Computed values

HSE06@PBE run on SnSiO4(110) (space group I41/amd, tetragonal), 9.3 Å thick finished: computed minimum vertical band gap = 3.396 eV
SevenNet-0 (machine-learned potential) run on Rb3As (rubidium arsenide) (space group P63/mmc, hexagonal), Ge at the As position, 1/6 substitution finished: substitution energy E_sub = 1.54 eV
PET-OMat-S (machine-learned potential) run on In6PAs5 (space group P3m1, trigonal), neutral vacant As site (site 2 of 5), 36-atom supercell, elemental reference states finished: defect formation energy = 2.15 eV
MS2 run on Cu2ZnSnSe2S2 (space group P1, triclinic) (remark: doubtful: it includes the strain energy of another functional's geometry) finished: mixing enthalpy with respect to I-4 Cu2ZnSnS4 and I-4 Cu2ZnSnSe4 = 3.448 meV/atom
PBEsol run on Si2CGe (space group P3m1), (11-20) surface, 5.1 Å film finished: mean distance to the closest neighbouring atom = 2.061 angstrom, height difference between the highest and lowest nuclei in the film = 4.611 angstrom, shortest nearest-neighbor distance = 1.793 angstrom
PBE+D3(BJ) run on Bi2InSb3Te9 (space group Cm, monoclinic), sheet, 1 ML (remark: doubtful) finished: ionisation energy = 4.97 eV
LDA run on InGa3Se2S2 (space group P3m1) finished: electron band mass = 0.13 m_e
HSE06@PBE run on WTe2, sheet finished: EA = 3.09 eV
PBE run on Sr2ZrTiO6 (strontium zirconium titanium oxide) (space group I4/m, tetragonal), (100) slab, 11.4 Å thick finished: γ_surf = 0.94 J m-2
PET-OMat-S+D3(BJ) (machine-learned potential) run on Cd2Zn2S3Se (space group P3m1, trigonal), neutral vacant Se site, 32-atom supercell, elemental reference states finished: defect formation energy = 3.69 eV
PET-OMAD-S (machine-learned potential) run on Ag-Cu compound AgCu (space group R-3m, rhombohedral), (11-20) slab, 5.5 Å thick finished: γ_surf = 1.36 J m-2
GFN1-xTB (tight binding) run on Ga4SbAs3 (space group P-43m, cubic) finished: bulk modulus B_0 = 57 GPa
revPBE run on Mg3ZnO4 (magnesium zinc oxide) (space group P3m1, trigonal), (11-20) slab, 4.8 Å thick finished: ionisation energy = 4.79 eV
PET-OMat-S (machine-learned potential) run on LiFeAs (lithium iron arsenide) (space group P4/nmm, tetragonal), neutral vacant Fe site, 24-atom supercell, elemental reference states finished: defect formation energy = 0.72 eV
LDA run on Ni-Al compound NiAl (space group P6/mmm, hexagonal), (10-11) slab, 4.8 Å thick finished: electron work function = 4.35 eV [experimental value: NiAl (CsCl structure (B2), Pm-3m): work function = 4.81 eV ((110) face, photoemission low-energy cutoff)]
PBE run on ε-Fe(11-20), 4.9 Å thick (remark: doubtful) finished: average DOS within approximately ±0.2 eV of the Fermi level = 2.183 states/eV per atom
PBE run on Ta2AsP(010) (space group Imm2, orthorhombic), 3.4 Å thick (remark: doubtful: the gap is so narrow that the bands may be crossed or inverted) finished: computed E_gap = 0.07 eV
r2SCAN+D3(BJ)-ATM run on C54 TiGe2 (space group Fddd, orthorhombic) finished: formation energy from the elements = -0.43 eV per atom
r2SCAN run on orthorhombic GeSe, sheet, 1 ML finished: ionisation energy = 4.59 eV [experimental value: GeSe (orthorhombic (GeS-type, Pnma)): ionisation energy = 5.47 eV (photoemission)]
vdW-DF2 run on La2Ti2SiO9 (space group C2/m, monoclinic), Y at the La position (7-fold site), 1/4 substitution finished: computed largest E_g near the Fermi energy = 2.704 eV, computed energy of the lowest unoccupied state relative to the highest occupied state = 2.704 eV
HSE06 run on MgPbSSe (space group R3m) finished: computed minimum vertical band gap = 1.728 eV
PBE run on hexagonal WO3 (space group P6/mmm), neutral W vacancy, 24-atom cell (remark: doubtful: the moment doesn't fit the electron count, so bands are partly filled on this k-mesh) finished: total spin moment m_s of the cell = 2.5 μB, maximum local spin moment = 0.353 μB
r2SCAN run on NdB6 (neodymium boride) (space group Pm-3m, cubic), (110) slab, 5.8 Å thick (remark: doubtful: it includes the strain energy of another functional's geometry) finished: γ_surf = 2.96 J m-2
PBE run on W2GeSi3 (space group Amm2, orthorhombic), neutral vacant Si site (next to 3 Ge, 2 Si and 5 W), 36-site supercell finished: average DOS within approximately ±0.4 eV of the Fermi level = 0.296 states/eV per atom
PBE run on Ta-Nb-Bi compound TaNb3Bi4 (space group C2, monoclinic) finished: mixing enthalpy with respect to I41md NbBi and I41md TaBi = -1.955 meV/atom
PBE+D3(BJ) run on Sn2S3Se (space group Imm2) (remark: doubtful: it includes the strain energy of another functional's geometry) finished: formation energy from the elements = -0.49 eV per atom
PBEsol run on Mn-Fe-Pt-Ni compound MnFePtNi (space group P4mm, tetragonal), (110) slab, 5.7 Å thick finished: average DOS within approximately ±0.2 eV of the Fermi level = 0.870 states/eV per atom, spin polarisation of the electronic states near the Fermi level = -43.88 %, maximum local spin moment = 3.869 μB
LAK run on hexagonal CrSi2, neutral antisite Si on the Cr sublattice, 27-atom host supercell, Cr-rich regime (remark: doubtful: it includes the strain energy of another functional's geometry) finished: defect formation energy = 4.91 eV
revPBE run on CdHg2Se3 (cadmium mercury selenide) (space group P3m1, trigonal), neutral vacant Hg site (site 1 of 2), 24-site supercell finished: maximum local spin moment = 0.003 μB
PBE+D3(BJ) run on InGaSeTe (space group R3m), sheet, 1 layer (remark: doubtful) finished: ionisation energy = 5.41 eV
HSE06@PBE run on GaAlO3 (space group R-3), (11-20) surface, 9.9 Å film finished: EA = 4.54 eV
PBE+D3(BJ) run on Ge5SiAsP5 (space group Cm, monoclinic) finished: lattice parameter along the a axis = 14.70 angstrom, length of lattice vector b = 3.672 angstrom, lattice constant c = 9.020 angstrom, mass per unit volume = 4.280 g/cm³, mean distance to the closest neighbouring atom = 2.350 angstrom, ∠(a, c) of the conventional cell = 98.28 degrees